Computed values

Crystal	Symmetry	Theory	Remark	E_form [eV per atom]	experiment
Fe₆As₂P	P6̄, hexagonal	PET-OMat-S (machine-learned potential)	-	-0.17	-
spinel CdAl2O4	Fd-3m	WC	doubtful: it includes the strain energy of another functional's geometry	-2.49	formation enthalpy -1917 kJ/mol (298 K, Kubaschewski's thermochemical tables)
In₄Te₃S	Pm, monoclinic	MACE-MPA-0+D3(BJ) (machine-learned potential)	-	-0.33	-
orthorhombic silicon disulfide	Ibam, orthorhombic	PBE+D3(BJ)	-	-0.74	formation enthalpy -250.6 kJ/mol (298 K)
Ca₄Li₇Al	P2/m, monoclinic	SevenNet-0 (machine-learned potential)	-	-0.06	-
W₂MoSi₆	C2/m, monoclinic	revPBE	doubtful: it includes the strain energy of another functional's geometry	-0.36	-
Ni₃Fe	I4/mmm, tetragonal	PET-OMat-S (machine-learned potential)	-	-0.07	-
Ge3Si	P3m1	revPBE	doubtful: it includes the strain energy of another functional's geometry	0.05	-